SevenNet-l3i5 (machine-learned potential) run on CoPtNi (Imm2) finished: lowest optical phonon at the zone centre (negative if imaginary) = 133.5 cm⁻¹
PBE0+D3(BJ) run on ordered Hf0.5Zr0.5S2 (P2/m) finished: calculated smallest direct gap = 2.346 eV
PBEsol run on LaScIr4 (F-43m), neutral Sc-site vacancy, 24-atom simulation cell finished: density of states within about 0.4 eV of the Fermi level = 0.767 states/eV per atom
PBEsol run on ordered Cd0.5Zn0.5O (P3m1), neutral Cd-site vacancy (site 3 of 3), 36-atom simulation cell finished: mean outward shift of the defect site's first shell of neighbours = 0.087 Å, largest shift of a host atom = 0.183 Å
PBE run on 2H-elemental silver(11-20) surface, thickness t = 7.3 Å finished: surface energy = 0.8 J/m² [expt.: Ag (Fm-3m): mean surface energy 1.12 J/m² (polycrystal)]
PBEsol run on RuNbO4 (Cmmm) finished: volume = 11 Å³ per atom
PBE run on HfTi2N2O (I4mm), (110) surface, 4.3 Å film finished: density of states within about 0.2 eV of the Fermi level = 0.507 states/eV per atom
AM05 run on Co3Ni4Cu3 (P3m1), substitutional Pd impurity at the Ni site (site 3 of 4), Pd doping level: 25% finished: density of states within about 0.4 eV of the Fermi level = 0.946 states/eV per atom, spin polarisation near the Fermi level = -46.42 %, net spin moment of the cell = 6.551 μB, largest spin moment on one atom = 1.755 μB
LDA run on ordered Ga0.75Al0.25P0.5As0.5 (P3m1), neutral P antisite on the Ga site (next to 4 As), 32 atoms per supercell, pure elements as reference (remark: doubtful: it includes the strain energy of another functional's geometry) finished: formation energy = 2.2 eV
rev-vdW-DF2 run on orthorhombic GeS (Pnma), sheet, 3 layers finished: electron affinity = 3.8 eV [expt.: GeS (Pnma): electron affinity 4.11 eV (photoemission ionisation energy minus band gap)]
SCAN run on ordered Zr0.5Ti0.5O2 (P2_12_12) finished: calculated band gap = 3.1 eV [expt.: Zr0.5Ti0.5O2 (alloy, Pbcn): band gap 3.65 eV (diffuse reflectance at room temperature)]
LDA run on zinc-blende cadmium selenide(110) surface, thickness t = 8.7 Å finished: ionization potential = 5.9 eV [expt.: CdSe (wurtzite, P63mc): ionisation energy 6.62 eV ((110) face, photothreshold)]
PBE+D3(BJ) run on ordered W0.75Mo0.25S1.25Se0.75 (Cm), substitutional Bi impurity at the Se site (site 1 of 3), 1-in-6 replacement finished: lattice constant a = 25.89 Å, lattice constant b = 3.200 Å, lattice constant c = 5.552 Å, mean distance from the doped site to its 3 nearest neighbours = 2.861 Å, change in volume per atom = 2.529 %
r2SCAN run on Pt2Mo-type VNi2 (Immm), (001) surface, 7.5 Å film (remark: doubtful: it includes the strain energy of another functional's geometry) finished: surface energy = 3.0 J/m²
PBEsol run on Sc2InN3 (P-3m1), (10-10) surface, 11.2 Å film finished: calculated smallest direct gap = 0.391 eV
PBEsol run on Ti2Ni2In(100) surface (P4_2/mnm), thickness t = 13.7 Å finished: mean distance to the nearest neighbour = 2.489 Å, distance between the film's outermost nuclei = 12.40 Å, shortest distance between two atoms = 2.348 Å
PET-MAD-S 1.6 (machine-learned potential) run on Heusler ScCu2In(110) surface (Fm-3m), thickness t = 4.5 Å finished: surface energy = 1.4 J/m²
r2SCAN run on ThGeTe(100) surface (I4/mmm), thickness t = 8.3 Å (remark: doubtful: the cells may differ in a second way, such as a distortion that only some of them made, so their differences needn't come from the stated change) finished: work function = 4.6 eV
PBE run on tetragonal WSi2 (I4/mmm), (001) surface, 11.7 Å film finished: density of states within about 0.2 eV of the Fermi level = 0.495 states/eV per atom
PBE+D3(BJ) run on ZrCl4 (P2/c) finished: lattice constant a = 6.326 Å, lattice constant b = 7.406 Å, lattice constant c = 6.208 Å [expt.: a = 6.361, b = 7.407, c = 6.256 Å (X-ray diffraction, on the paper's own axes)]
LDA run on CrPtSe4, ultrathin sheet finished: largest spin moment on one atom = 2.572 μB
PBEsol run on Zr2GeSiS2 (P-4m2), neutral Zr vacancy, 24-atom cell (remark: doubtful) finished: net spin moment of the cell = 0.281 μB, largest spin moment on one atom = 0.017 μB
PBE run on L12 Cu3Pd finished: density = 9.610 g/cm³, mean distance to the nearest neighbour = 2.628 Å, lattice constant a = 3.716 Å, mean distance from Pd to its 12 nearest neighbours = 2.628 Å, mean distance from Cu to its 12 nearest neighbours = 2.628 Å [expt.: a = 3.65 Å (L1_2)]
RPBE run on aluminum diboride(11-20) surface (P6/mmm), thickness t = 12.0 Å finished: density of states within about 0.2 eV of the Fermi level = 0.163 states/eV per atom
optB88-vdW run on LaTh2Ir3Cd3 (Amm2) (remark: doubtful: it includes the strain energy of another functional's geometry) finished: formation energy = -0.7 eV per atom
PBE+D3(BJ) run on ZnGeBr6 (R3) finished: lowest optical phonon at the zone centre (negative if imaginary) = 59.34 cm⁻¹, mean electronic relative permittivity = 4.948, long-wavelength refractive index (mean over directions) = 2.224
MACE-MPA-0 (machine-learned potential) run on silicon dioxide(100) surface (P2_1), thickness t = 4.4 Å finished: surface energy = 0.6 J/m² [expt.: SiO2 (amorphous): mean surface energy 0.26 J/m² (siloxane (Si-O-Si) surface)]
r2SCAN run on KNaSbNbO6 (F-43m), neutral Na-site vacancy, 40-atom simulation cell finished: mean outward shift of the defect site's first shell of neighbours = 0.057 Å, largest shift of a host atom = 0.057 Å
PBEsol run on magnesium germanium nitride(11-20) surface (P3m1), thickness t = 9.6 Å finished: electron affinity = 4.0 eV
PET-OMAD-S (machine-learned potential) run on NaLiBa5CaN2 (Amm2) finished: formation energy = -0.3 eV per atom
PBE run on spinel cadmium indate (Fd-3m), neutral Cd-site vacancy, 28-atom simulation cell finished: calculated widest gap near the Fermi level = 0.821 eV, calculated gap between filled and empty levels = 0.050 eV
PBE run on YLuSe2F2 (R-3m) finished: volume = 21 Å³ per atom